{"compound": "Al₃NP₂", "space_group": "P3m1", "system": "biaxial ε∥ = -2%, (0001) plane", "method": "DFT (r2SCAN)", "volume [Å³ per atom]": 16}
{"compound": "Mg₂Zn₃Se₄Te", "space_group": "Imm2", "method": "DFT-LDA", "volume [Å³ per atom]": 24}
{"compound": "Hf₂TiSe₄S₂", "space_group": "C2/m", "method": "MACE-MPA-0+D3(BJ) (machine-learned potential)", "volume [Å³ per atom]": 22}
{"compound": "intermetallic Ta₄NiIr₇", "space_group": "C2/m", "method": "PET-OMat-S (machine-learned potential)", "volume [Å³ per atom]": 15}
{"compound": "intermetallic Ba₂GaSn", "space_group": "Amm2", "method": "DFT (r2SCAN)", "volume [Å³ per atom]": 38}
{"compound": "KClF₂", "space_group": "C2/m", "method": "DFT (PBEsol)", "volume [Å³ per atom]": 22}
{"compound": "strontium zinc aluminum silicide (Sr₂Zn₃Al₄Si)", "space_group": "P4̄m2", "method": "DFT (r2SCAN)", "volume [Å³ per atom]": 20}
{"compound": "MgCd2S2Se", "space_group": "Imm2", "system": "at 3 GPa", "method": "r2SCAN+rVV10", "volume [Å³ per atom]": 24}
{"compound": "PtZn2Al", "space_group": "P63/mmc", "method": "DFT (PBEsol)", "volume [Å³ per atom]": 15}
{"compound": "magnesium dibromide", "space_group": "I4̄2d", "method": "DFT (PBEsol)", "volume [Å³ per atom]": 33}
{"compound": "Y3AsTe2", "space_group": "P-3m1", "system": "-0.75% biaxial strain in the (0001) plane", "method": "hybrid DFT (HSE06)", "volume [Å³ per atom]": 27}
{"compound": "magnesium gallium oxide (MgGa₄O₇)", "space_group": "C2/c", "system": "at 6 GPa", "method": "DFT (r2SCAN)", "volume [Å³ per atom]": 12}
{"compound": "Sn₂GeC₅", "space_group": "P3m1", "method": "r2SCAN-L", "volume [Å³ per atom]": 13}
{"compound": "intermetallic LaAg₂Al₂", "space_group": "I4/mmm", "method": "PET-MAD-S 1.6 (machine-learned potential)", "remark": "doubtful: it relaxed to a cell whose proportions differ from the given one's by over 8%", "volume [Å³ per atom]": 21}
{"compound": "intermetallic ZrNi₄Zn", "space_group": "F4̄3m", "method": "DFT-LDA", "volume [Å³ per atom]": 12}
{"compound": "GaAlB₂Sb₄", "space_group": "Amm2", "method": "HISS+SOC", "volume [Å³ per atom]": 23}
{"compound": "bismuthinite (bismuth sulphide)", "system": "under uniaxial strain of -2.4% in the [001] direction", "method": "r2SCAN+D3(BJ)-ATM", "volume [Å³ per atom]": 25, "observed": "unstrained Bi2S3 (Pnma): volume = 25.36 Å³/atom (diffraction)"}
{"compound": "lithium cobalt silicide (LiCo₂Si)", "space_group": "Fm3̄m", "method": "DFT (PBEsol)", "volume [Å³ per atom]": 10}
{"compound": "Al2Te5", "space_group": "Cmc21", "system": "+2% biaxial strain in the (001) plane", "method": "HSE06+D3", "volume [Å³ per atom]": 34}
{"compound": "V3CrW2", "space_group": "Amm2", "method": "hybrid DFT (HSE06)", "volume [Å³ per atom]": 14}
{"compound": "Sn₃Ge₃C₄", "space_group": "R3m", "method": "DFT (r2SCAN)", "volume [Å³ per atom]": 17}
{"compound": "chalcopyrite CdSnAs2", "space_group": "I-42d", "method": "SCAN+rVV10", "volume [Å³ per atom]": 28}
{"compound": "Ge₂Si", "space_group": "I4/mcm", "method": "DFT (PBEsol)", "volume [Å³ per atom]": 17}
{"compound": "TiRu4", "space_group": "I4/m", "method": "PET-MAD-S 1.6 (machine-learned potential)", "volume [Å³ per atom]": 14}